First-principles data

When TiGe$_{2}$O$_{6}$ [C222] is calculated with rigid-ion Morse (force field), the max. Γ phonon freq. (computed cell) is 1039 cm⁻¹.

We ran HSEsol on a (11$\bar{2}$0) slab of Al$_{2}$CTe [R3m] (12.7 Å film) and found that its E$_{vac}$ − E$_{CBM}$ is 3.9 eV.

When an atomically thin sheet of VOClBr [Imm2] (3 layers) is calculated with PBE+D3(BJ) (remark: doubtful), the electron work function is 5.8 eV.

When a (110) slab of rock-salt SnSe [Fm$\bar{3}$m] (8.4 Å film) is calculated with SCAN (remark: doubtful: it includes the strain energy of another functional's geometry), the surface energy γ is 0.2 J/m^2.

We ran PBE on B$_\text{C}$ in 211 MAX phase AlNb$_{2}$C (1 in 8) and found that its density of states within about 0.4 eV of the Fermi energy is 0.355 states/eV per atom.

We ran r2SCAN on a (101) slab of Hf$_{2}$N$_{2}$O [I4/mmm] (3.7 Å film) and found that its average nearest-neighbour interatomic distance is 1.977 Å, its vertical distance between the film's topmost and bottommost nuclei is 1.861 Å and its shortest nearest-neighbor distance is 1.951 Å.

When a (100) slab of PbLi$_{2}$GeS$_{4}$ [I$\bar{4}$2m] (9.7 Å film) is calculated with PET-OMat-S (machine-learned potential), the surface energy γ is 0.3 J/m^2.

When InGdO$_{3}$ [C2/m] is calculated with SevenNet-0 (machine-learned potential), the cell volume per atom is 15 Å3/atom. Experiment gives InGdO3 (P63cm) a volume of 14.27 Å³/atom (273 K, diffraction).